Computed values

crystal & space group & case & method & result & measured \\
\hline
W2TiMoO8 & Cm & N substituting for O (site 6 of 8), 12.5% N & r2SCAN+rVV10 & average DOS within approximately ±0.4 eV of the Fermi level 0.161 states/eV per atom & - \\
Hf3ZrTi4Si8 & Pm & - & PBEsol & average DOS within approximately ±0.4 eV of the Fermi level 0.362 states/eV per atom & - \\
trigonal Sn$_{3}$Ge$_{2}$Si & P3m1 & neutral Va$_{\mathrm{Ge}}$ center (next to 1 Ge and 3 Sn), 24 atoms per supercell & PBE & average DOS within approximately ±0.4 eV of the Fermi level 0.292 states/eV per atom & - \\
monoclinic MoP$_4$Ta$_2$W & Cm & neutral Mo$_{Ta}$ center (site 1 of 2), 24-site supercell & LAK & average DOS within approximately ±0.4 eV of the Fermi level 0.420 states/eV per atom & - \\
tetragonal Ni$_{4}$GaAl$_{3}$ & P4/mmm & - & PBE & average DOS within approximately ±0.4 eV of the Fermi level 0.428 states/eV per atom & - \\
tetragonal NaMnP & P4/nmm & - & PBEsol & average DOS within approximately ±0.4 eV of the Fermi level 0.585 states/eV per atom; spin polarisation in the vicinity of the Fermi level -29.42 %; largest atomic spin magnetic moment 1.321 μB & ordered moment = 3.63 μB (for Mn, at 15 K, by neutron diffraction) \\
rhombohedral AuInTe$_{2}$ & R3m & Si$_{\mathrm{In}}$ center, with 25% silicon & PBEsol & average DOS within approximately ±0.4 eV of the Fermi level 0.283 states/eV per atom & - \\
hexagonal TiMoS$_{2}$Se$_{2}$ & P$\bar{6}$m2 & - & LDA & average DOS within approximately ±0.4 eV of the Fermi level 0.398 states/eV per atom & - \\